trigonal Cd6SSe5 (space group P3m1, trigonal); Stillinger-Weber (force field); volume: 27.2 Å³ per atom
cubic SnInK (space group F-43m, cubic); PBE; volume: 34.5 Å³ per atom
Eu3Ni7B2 (space group P-6m2); PBE+U; volume: 14.7 Å³ per atom
PtCo3Ge2Si2 (space group Pm); r²SCAN; volume: 13.0 Å³ per atom
rhombohedral GaScMgO4 (space group R3m, rhombohedral), +3% biaxial strain in the (0001) plane; r²SCAN; volume: 11.6 Å³ per atom
orthorhombic SnO (tin monoxide) (space group Pnma, orthorhombic); rVV10; volume: 19.8 Å³ per atom [experimental value: SnO (P4/nmm): volume = 18.13 Å³/atom (296 K, diffraction)]
orthorhombic AuCoNbY (space group Amm2, orthorhombic); r²SCAN; volume: 18.8 Å³ per atom
trigonal Y2O2Se (yttrium oxyselenide) (space group P-3m1, trigonal), +1% uniaxial strain along [0001]; PBEsol; volume: 16.9 Å³ per atom
rhombohedral ZrGeO4 (zirconium germanate) (space group R-3m, rhombohedral); PBEsol; volume: 10.0 Å³ per atom [experimental value: ZrGeO4 (I41/a): volume = 10.41 Å³/atom (diffraction)]
BaCaNb2O6 (space group P4/mmm); r²SCAN; volume: 13.3 Å³ per atom
rhombohedral NiCo3Mn (space group R3m, rhombohedral), at 6 GPa; MEAM (force field); volume: 10.9 Å³ per atom
Ga-III (space group I4/mmm); PBEsol; volume: 17.7 Å³ per atom [experimental value: Ga (Cmcm): volume = 18.63 Å³/atom (220 K, diffraction)]
Pt5RuGe2Si (space group Pm), -1% biaxial strain in the (100) plane; PET-OMat-S (machine-learned potential); volume: 15.4 Å³ per atom
tetragonal TiScLa2O6 (space group P4/mmm, tetragonal), at 2 GPa; PBE; volume: 12.8 Å³ per atom
trigonal ordered HgS0.5Te0.5 (space group P3m1, trigonal); PBEsol; volume: 30.0 Å³ per atom
zincblende iron mononitride (space group F-43m, cubic); PBE; volume: 9.6 Å³ per atom [experimental value: volume = 9.99 Å³/atom (diffraction)]